First-principles data

| formula | space group | system | theory | result | measured |
|---|---|---|---|---|---|
| orthorhombic Sr₃Co₂O₇ | Ccce, No. 68 | - | DFT-HSE06 | theoretical band gap 0.00 eV | - |
| triclinic Ag₈PbCd₃Zn₁₂Ga₈S₃₂ | P1, No. 1 | - | r2SCANh | energy of formation -0.80 eV/atom | - |
| monoclinic Y(CO₃)₂ | C2/c, No. 15 | - | DFT-r2SCAN | energy of formation -2.00 eV/atom | - |
| monoclinic SrWN₃ | C2/m, No. 12 | - | DFT-r2SCAN | net moment 0.00 μB/atom | - |
| Nd2FeCo17Si8 | Fmmm | - | DFT-r2SCAN | energy of formation -0.38 eV/atom | - |
| orthorhombic SrAuGa | Pnma, No. 62 | (101) surface | r2SCAN+rVV10 | work function 2.49 eV | - |
| Ir2Pd | Immm | (001) surface | DFT-r2SCAN | work function 4.87 eV | - |
| tetragonal Ge₂SiO₆ | P4₂/mnm, No. 136 | - | the study of doping limits (r2SCAN, against HSE06's band edges) | p-type doping limit above the valence-band top 0.44 eV; n-type doping limit below the conduction-band bottom -0.07 eV | - |
| hexagonal Fe₃Ni₁₃ | P-6m2, No. 187 | (0001) surface | RPBE | adsorption energy of O by RPBE 0.088 eV | - |
| orthorhombic ZrPdAs | Pmmn, No. 59 | - | DFT-r2SCAN | volume 17.2 Å³/atom | volume 16.72 Å³/atom (diffraction) |
| monoclinic Ca₂Nb₃O₈ | C2/m, No. 12 | (31-1) surface | DFT-r2SCAN | surface energy 0.84 J/m2 | - |
| hexagonal KCuTe | P6₃/mmc, No. 194 | - | r2SCAN+rVV10 | volume 27.9 Å³/atom | volume 28.57 Å³/atom (diffraction) |
| rhombohedral SrCu₄As₂ | R-3m, No. 166 | (10-17) surface | the study of adsorption in HSE06+D4 (starting from r2SCAN's structures) | adsorption energy of H by HSE06+D4 -0.70 eV; adsorption energy of CO by HSE06+D4 -0.99 eV; adsorption energy of H less that of CO by HSE06+D4 0.29 eV | - |
| trigonal Sr₉Sn₃N₂ | P-3m1, No. 164 | - | r2SCAN+rVV10 | shear modulus 25 GPa; Young's modulus 61 GPa | - |
| triclinic In₂TeS₅ | P1, No. 1 | - | G0W0 with spin-orbit coupling | theoretical band gap 2.81 eV | - |
| trigonal HgBiAs | P3m1, No. 156 | nitrogen interstitial defect (Nᵢ) | r2SCAN+rVV10 | binding energy of one added N atom -1.60 eV; volume that one added N atom takes up 3.6 Å³; change of the cell's net moment with one N atom added 0.00 μB | - |